DFT results

Q: What does PBE give for InAlSbAs (space group Pmm2) (using the InGaSbAs cell parameters)?
A: The shear modulus (Hill average) is 26.50 GPa, the Young's modulus (Hill average) is 66.92 GPa, the Poisson's ratio (Hill average) is 0.263, the longitudinal speed of sound in a polycrystal is 4.183 km/s, the transverse speed of sound in a polycrystal is 2.373 km/s and the elastic Debye temperature is 253.2 K.

Q: What does PBEsol give for Au?
A: The elastic constant C44 is 38.58 GPa.
Measurements on Au (Fm-3m) find a C44 of 42 GPa (fcc, 298 K).

Q: What does PBEsol give for MnGeO3 ilmenite (under uniaxial strain of -3.6% in the [0001] direction)?
A: The net moment is 0.0 μB per atom.

Q: What does PET-OMat-S (machine-learned potential) give for CaCu5-type LaCo5 (under uniaxial strain of -1% in the [1-100] direction)?
A: The volume is 14 Å³ per atom.
When unstrained LaCo5 (P6/mmm) is measured, the volume is 14.96 Å³/atom (diffraction).

Task: estimate the GFN1-xTB (tight binding) result for 1T-PtS2.
Answer: volume 16 Å³ per atom
Experiment gives it a volume of 18.26 Å³/atom (diffraction).

Q: What does SevenNet-0 (machine-learned potential) give for NaCuSn (space group P63/mmc) (remark: doubtful: it relaxed to a cell whose proportions differ from the given one's by over 8%)?
A: The shear modulus (Hill average) is 18.08 GPa, the Young's modulus (Hill average) is 49.35 GPa, the elastic constant C11 is 92.62 GPa, the elastic constant C12 is 54.29 GPa, the elastic constant C13 is 43.82 GPa and the elastic constant C33 is 81.36 GPa.

Q: What does r2SCAN0 give for wurtzite CuCl?
A: The calculated smallest direct gap is 3.327 eV.
In the lab, CuCl (F-43m) shows a band gap of 3.35 eV (298 K, direct).

Task: estimate the PBEsol result for tetragonal Mo2B (space group I4/mcm) ((001) plane strained biaxially by +2%).
Answer: volume 12 Å³ per atom
In experiments on unstrained Mo2B (I4/mcm), the volume is 12.15 Å³/atom (diffraction).